Simulation summary

DFT-PBEsol gives ordered Al₀.₂₅Ga₀.₇₅P (space group Amm2, orthorhombic) an orientationally averaged electronic relative permittivity εr,∞ of 9.550 and a directionally averaged long-wavelength refractive index of 3.090. In experiments on unstrained GaTe (C2/m), the volume is 29.94 Å³/atom (diffraction). DFT-r2SCAN predicts that rocksalt GaTe (space group Fm3̄m, cubic) (biaxial ε∥ = +2.25%, (001) plane) has an average volume per atom of 25.9 Å³/atom. MACE-MPA-0 (machine-learned potential) predicts that Ta₂Ti₃Ni (space group R3̄m, rhombohedral) has an average volume per atom of 16.0 Å³/atom. MS2 gives MgCdS2 (space group I-42d) a calculated band gap of 2.63 eV. DFT-r2SCAN predicts that Ir₂Au (space group I4/mmm, tetragonal) has a resistivity ρ at 300 K of 13.9 uOhm cm. DFT-HSE06 predicts that ScAgSe₂ (space group P3m1, trigonal) has a calculated band gap of 2.12 eV. DFT-PBEsol predicts that BaPdRhGe2 (space group I-4m2) has a (ρλ)_ab of 14.79 10⁻¹⁶ Ω m², a c-axis resistivity scaling figure of merit (ρ0λ) of 17.58 10⁻¹⁶ Ω m², a Poisson's ratio (Voigt–Reuss–Hill average) of 0.332, a polycrystalline longitudinal elastic wave velocity vl of 3.419 km/s, a transverse wave speed cT in a polycrystalline solid of 1.715 km/s and a Debye temperature (elastic) of 207.7 K. DFT-r2SCAN predicts that MgCu₂GeSe₄ (space group I4̄2m, tetragonal) (-1.5% uniaxial strain parallel to [001]) has a mean transverse normal strain of 0.559 %.